Calculated properties

crystal, symmetry, system, functional, remark, result, observed
GaAlO3, "R3c, no. 161", external pressure of 10 GPa, GGA-PBEsol, -, me* 0.35 m_e, -
MgZn2O3, P63mc, -, GGA-PBE, -, cell volume per atom 12.3 A^3/atom, -
NiV2O6, P-1, -, r²SCAN, -, maximum site-projected spin moment 1.535 Bohr magnetons, -
PtCuAl, "Fmmm, no. 69", -, GGA-PBE, -, formation enthalpy -0.29 eV/atom, -
CuCo2Ni, "P-6m2, no. 187", -, PET-OMat-S (machine-learned potential), without LO-TO splitting, ω_max(Γ) 279 cm-1, -
B1 zirconium carbide, -, -, PET-OMat-S (machine-learned potential), -, cell volume per atom 13.1 A^3/atom, "volume 12.98 Å³/atom (298 K, diffraction)"
WS2, -, "sheet, +3.2% uniaxial strain in its plane, at right angles to a shortest lattice vector", HSE06@PBE, -, theoretical band-gap energy 2.07 eV, -
tin (Sn), "Immm, no. 71", -, RPBE, doubtful: it includes the strain energy of another functional's geometry, energy relative to the β-Sn phase 46.91 meV per atom, -